TeSe [P6_3mc, no. 186] by r2SCAN-L -> volume 45.3 Å³ per atom
rock-salt HfN [Fm-3m] by DFT-LDA -> volume 11.1 Å³ per atom [experiment: volume = 11.53 Å³/atom (diffraction)]
Bi3O4At [P4/mmm, no. 123] by HSE06 hybrid DFT -> volume 19.6 Å³ per atom
Zr2Al2C3 [C2/m, no. 12] by MACE-MPA-0 (machine-learned potential) -> volume 13.1 Å³ per atom
HgCdSTe [R3m, no. 160] by vdW-DF2 -> volume 34.5 Å³ per atom
Ag8SF6 [R-3, no. 148] by PET-MAD-S 1.6+D3(BJ) (machine-learned potential) -> volume 15.7 Å³ per atom
Fe4Ir2GaSi [P-4m2, no. 115] by HSE06 hybrid DFT -> volume 13.1 Å³ per atom
AgCu2PS4 [I-42m, no. 121] by PBE0 -> volume 18.7 Å³ per atom
In8As7Sb [P-4m2, no. 115], +3.6% equibiaxial strain in (001) by HSE06 hybrid DFT -> volume 30.2 Å³ per atom
Co4Pd3Ni3 [P3m1, no. 156] by EAM (force field) -> volume 12.4 Å³ per atom
OsAsP [P2/m, no. 10] by HSE06 hybrid DFT -> volume 15.7 Å³ per atom
C2H2N2S [Pnma, no. 62] by HSE06+D3(BJ) -> volume 14.3 Å³ per atom
SbRuO3 [Pm-3m, no. 221] by BEEF-vdW -> volume 12.6 Å³ per atom
ZnGaSiN3 [Cc] by MACE-MPA-0 (machine-learned potential) -> volume 11.0 Å³ per atom
MgTiCdGa [Pmmm] by DFT-LDA -> volume 16.9 Å³ per atom
Li2PbCrO4 [I-42m, no. 121] by r2SCAN meta-GGA -> volume 12.1 Å³ per atom
Ag2NiCu2Al5 [Cm] by MACE-MPA-0 (machine-learned potential) -> volume 15.3 Å³ per atom
CoPd2 [Cmcm] by r2SCAN meta-GGA -> volume 13.9 Å³ per atom
MgRuCo2C [P4/mmm, no. 123], -3% equibiaxial strain in (001) by DFT-LDA -> volume 10.4 Å³ per atom
Fr4K2ICl5 [P-3m1] by r2SCAN meta-GGA -> volume 42.8 Å³ per atom
PtLi7 [Fm-3m, no. 225], +2% equibiaxial strain in (001) by MS-B86bl -> volume 15.8 Å³ per atom
C2H4N4 [P2_1/c, no. 14] by rVV10 -> volume 10.3 Å³ per atom [experiment: volume = 8.89 Å³/atom (293 K, diffraction)]
U [Cmcm] by BEEF-vdW -> volume 20.2 Å³ per atom [experiment: volume = 20.58 Å³/atom (diffraction)]
Sr2LaO3F [P4/nmm, no. 129] by SevenNet-0+D3(BJ) (machine-learned potential) -> volume 19.2 Å³ per atom
TiNiAl6 [C2/m, no. 12] by EAM (force field) (remark: doubtful: it relaxed to a cell whose proportions differ from the given one's by over 8%) -> volume 16.2 Å³ per atom
SnGeSeTe [R-3m], R-3m order with 25% unlike pairs by PET-MAD-S 1.6 (machine-learned potential) -> volume 27.1 Å³ per atom
LaInHgS3 [Cmcm], +1% uniaxial strain along [100] by PET-OMAD-S+D3(BJ) (machine-learned potential) -> volume 25.3 Å³ per atom
Cs2AlInC4O12 [P-1] by rMS-RPBEl -> volume 15.1 Å³ per atom
Ni3Ag2In [C2, no. 5] by DFT (PBEsol) -> volume 13.9 Å³ per atom
Sc2ZnSb4 [P-4m2], +0.8% biaxial strain in the (001) plane by PET-MAD-S 1.6 (machine-learned potential) -> volume 24.2 Å³ per atom
Ge5S2Se8 [C2/m] by r2SCAN+rVV10 -> volume 22.4 Å³ per atom
Zr3NbAl2C2 [P3m1, no. 156], -1% equibiaxial strain in (0001) by WC -> volume 16.1 Å³ per atom